First-principles data

Calculations on MoSi2 in #139 (C11b-type structure, fully relaxed shear deformation in the (010)[100] system) with r2SCAN yield a deformation energy (1.4% strain in shear) of 1.7 meV atom⁻¹, a deformation energy (3.5% strain in shear) of 10.4 meV atom⁻¹, a deformation energy (7% strain in shear) of 41.1 meV atom⁻¹, a deformation energy (10.5% strain in shear) of 91.1 meV atom⁻¹ and a deformation energy (14% strain in shear) of 158.1 meV atom⁻¹.
Calculations on the 180° domain wall on (10-10) in wurtzite Al0.741Sc0.130Y0.130N (the zigzag inversion boundary IDB*, one random arrangement of 216 sites) with r2SCAN on r2SCAN+rVV10 geometries (remark: not checked against measurements) yield a domain wall formation energy per unit area of 151 mJ/m² and a mean domain-wall motion barrier (rigid planar wall, one step) of 388 mJ/m².
With B2GP-PLYP-D3(BJ)//ωB97X-D3(BJ), we obtain for the unimolecular decomposition of PtI4(g) to PtI3(g) and I(g) (remark: not checked against measurements) a BDE at 0 K of 1.29 eV.
Calculations on gaseous Cu(NH2)2 (name: diamidocopper) with binary-encounter-Bethe (BEB) theory on Hartree-Fock orbitals with an ωB97M-V threshold (remark: not checked against measurements; its ionization threshold is unsure; Hartree-Fock's electronic state may differ from DFT's) yield a ⟨σ_ion v⟩ for Maxwellian electrons at kT_e = 2 eV of 4.4e-16 m³/s, a ⟨σ_ion v⟩ for Maxwellian electrons at kT_e = 3 eV of 2.6e-15 m³/s, a ⟨σ_ion v⟩ for Maxwellian electrons at kT_e = 5 eV of 1.3e-14 m³/s and a ⟨σ_ion v⟩ for Maxwellian electrons at kT_e = 10 eV of 6e-14 m³/s.
Calculations on ethylcyclopentadiene dehydrogenation (EtCpH* → EtCp* + H*) on Ru(0001) (EtCpH: 1-ethylcyclopentadiene) with rev-vdW-DF2 yield a C–H distance in the transition state, breaking bond of 1.46 Å, a magnitude of the TS imaginary frequency with the slab atoms held fixed of 888 cm⁻¹, a Bader charge on the adsorbate in the transition state (net) of -0.35 e and a ZPE(TS) − ZPE(reactant state) of -0.11 eV.
Calculations on an O atom (in C2H4O2; bonded to C, and to Si of the surface; accepting an H bond from O) of reacted acetic acid (turned into C3H7O2 (with CH3 from the slab, on Si)) on α-cristobalite SiO2(101) with 2.4 OSiMe3 and 2.4 OH per nm² (coverage 0.61 per nm²) with HSE06 ΔSCF on r2SCAN+rVV10 geometries (remark: not checked against measurements; one of several forms of this termination; other products may be lower) yield an O 1s CLS vs. C-bonded O in gas-phase AcOH of -1.35 eV.
Calculations on the Ga + Y system (two neutral atoms in free space) (lowest-lying state found, central collision (b = 0), energy in the centre-of-mass frame) with scalar-relativistic MP2 (remark: not checked against measurements) yield a closest-approach distance at 1 eV of 2.108 Å, a closest-approach distance at 3 eV of 1.930 Å, a closest-approach distance at 10 eV of 1.647 Å, a closest-approach distance at 30 eV of 1.373 Å, a closest-approach distance at 100 eV of 1.078 Å and a closest-approach distance at 300 eV of 0.829 Å.
With r2SCAN+rVV10, we obtain for the reaction [C5HF6O2]* + MoO2Cl2 → Cl* + [C5HF6O2]MoO2Cl at a full inhibitor layer of hexafluoroacetylacetone (enol) (bound by Hhfac + OH* → C5HO2F6* + H2O; 2.7 per nm²), less one molecule per cell, on amorphous Al2O3 with 7.2 OH per nm² (1.11 nm² cell) (remark: not checked against measurements; one patch of a glass that a learned potential made; the slab has a lower form) a ΔE_r for non-interacting reactants going to non-interacting products of 1.03 eV.
Calculations on P on Si's site at the stacking fault on (110) in WSi2 in I4/mmm (with a shift of 1/4[1-11]) with r2SCAN yield a Bader charge on P at the site closest to the fault plane of -0.80 e, a nearest-neighbour distance of P at the site closest to the fault plane of 2.55 Å, a Bader charge on P in the bulk-like region far from the fault of -0.79 e, a nearest-neighbor distance of P far from the fault of 2.559 Å and a relaxation volume far from the fault of -0.4 Å³.
With transition-state theory on HSE06-D3(BJ)//r2SCAN+rVV10, we obtain for the reaction H* + H* → H2(g) (recombinative desorption) with one atom from each of two neighbouring top atoms that aren't dimerised (GeH-H and GeH-H) on hydrogen-terminated Ge(001)-2×1 surface, in-plane strain +1.5% (positive = tensile) (2.64 nm² supercell) (remark: r2SCAN+rVV10 missed its lab check on barriers; a lower path may exist) a common logarithm of the reaction rate constant over the barrier (s⁻¹) at T = 300 °C of -2.6, a common logarithm of the reaction rate constant over the barrier (s⁻¹) at T = 400 °C of 0.1 and a common logarithm of the reaction rate constant over the barrier (s⁻¹) at T = 500 °C of 2.1.
With r2SCAN on HSE06 geometries, we obtain for nitrogen replacing oxygen in MgO in #225 (charge +2, spin 1/2, about C2v symmetry, nucleus: Mg with 5 O at 1.93 to 2.16 Å and 1 N at 1.98 Å, 1.98 Å from the atom with the most spin, mean of 2 alike) (remark: this charge is never the stable one; the isotropic part lacks core polarization) a ²⁵Mg Fermi contact term a_iso of 2.18 MHz and a ²⁵Mg axial hyperfine parameter b (A∥ = a + 2b) of -0.27 MHz.
Calculations on Rh in Fm-3m with rev-vdW-DF2 yield an average volume per atom of 14 Å^3/atom. In the lab, it shows a volume of 13.75 Å³/atom (diffraction).
With r2SCAN+rVV10 on rev-vdW-DF2 geometries, we obtain for an ordered monolayer of the carboxylic acid C19H38O2 (R-COOH → RCOO* + ½ H2, R = octadecyl) on (111) face of bare copper (1-molecule cell, 3.64 molecules/nm²) (remark: this kind of calculation missed its lab check; such changes were mostly too negative) a work function shift relative to the uncoated surface of -0.96 eV.
Calculations on V_O defect in amorphous InGaZnO4 generated with a cooling rate of 270 K/ps (number of atoms: 168, sample index: 8) with HSE06 + transition-state theory with r2SCAN prefactors (remark: a learned potential made the glass; not checked against measurements; corrected for the glass's own relaxation) yield a log10 D_eff [cm²/s] (T = 100 °C, E_F = CBM, trapping at q = 0) of -19.4, a log10 D_eff [cm²/s] (T = 200 °C, E_F = CBM, trapping at q = 0) of -15.7, a log10 D_eff [cm²/s] (T = 300 °C, E_F = CBM, trapping at q = 0) of -13.3 and a log10 D_eff [cm²/s] (T = 400 °C, E_F = CBM, trapping at q = 0) of -11.6.
Calculations on the product complex of the gas-phase reaction Hf(CH3)2Cp2 + Si(OH)2(OSiH3)2 → Hf(OSi(OH)(OSiH3)2)(CH3)2Cp + CpH (singlet; second reactant: a molecular model of a geminal silanol; surface modeled: silica) with PBE0-D3(BJ)//ωB97X-D3(BJ) (remark: not checked against measurements) yield a H(298 K) − ΣH(free reactants, 298 K) of -45.0 kJ/mol.
Calculations on substitutional Al on the Sc site at the Al3Sc(111)/Ru(0001) coincidence interface (0.87 nm² per antisite atom, 3:13 coincidence of surface unit cells, 16.1° in-plane rotation, strain in Ru of 2.7% and 2.7%) with r2SCAN (remark: this method missed its lab check; an idealized interface, with no sites tried inside the Ru; the conductor would break within itself first) yield a negative of the Rice–Wang embrittling potency for an antisite atom on the Al3Sc fracture surface of 0.59 eV and an areal change in work of separation, antisite atom on the Al3Sc fracture surface of 0.11 J m-2.